DFT-PBEsol gives rhombohedral Co1 O1 Pd1 S1 (R3m) a mean atomic volume of 12.5 Å3/atom. r2SCAN+D3(BJ) gives rock-salt CuI a mean atomic volume of 22.7 Å3/atom. In experiments on CuI (F-43m), the volume is 29.08 Å³/atom (diffraction). DFT (LDA) predicts that rhombohedral Bi2 Ge3 Te6 (R3m) has a mean atomic volume of 29.1 Å3/atom. In experiments on it, the volume is 28.37 Å³/atom (diffraction). PET-OMat-S (machine-learned potential) predicts that rhombohedral C5 Hf2 Si3 (R3m) (ε_biax = +2% in the (0001) plane) has a mean atomic volume of 13.1 Å3/atom. DFT-PBEsol predicts that CaPb2Zr3O9 (P4mm) has a mean atomic volume of 14.3 Å3/atom. non-SCC DFTB (tight binding) predicts that β-quartz SiO2 (ε_biax = -1% in the (11-20) plane) has a mean atomic volume of 12.9 Å3/atom. Experiment gives unstrained SiO2 (P6222) a volume of 13.23 Å³/atom (diffraction). DFT-PBEsol gives tetragonal Pb1 Se5 Zn4 (I4/mmm) (at 2 GPa) a mean atomic volume of 20.1 Å3/atom. PBEsol+D3(BJ) gives orthorhombic ordered Mg0.5Zn0.5Cl2 (Cmmm) a mean atomic volume of 20.3 Å3/atom.